DFT results

formula  symmetry  case  theory  atomic volume [Å^3/atom]  lab value
Cs2SeCl4Br2  I4/mmm  -1.5% biaxial strain in the (001) plane  PET-OMat-S (machine-learned potential)  34.8  -
L21 InPd2Y  -  -  PET-OMAD-S (machine-learned potential)  18.7  -
HfZr3Sn2N2  P3m1  -  r2SCAN meta-GGA  17.1  -
damiaoite (In2Pt)  -  -  PET-MAD-S 1.6 (machine-learned potential)  21.9  volume 21.37 Å³/atom (diffraction)
ScGe  Cmcm  -0.8% biaxial strain in the (001) plane  r2SCAN meta-GGA  18.8  -
BiTlAuAgCl6  R3  -  GGA-PBEsol  27.9  -
Cd2Rb2OSe2  C2/m  -  mBEEF  28.2  -
Ag2Cu3Ni  P-3m1  +2% uniaxial strain along [0001]  DFT-LDA  12.8  -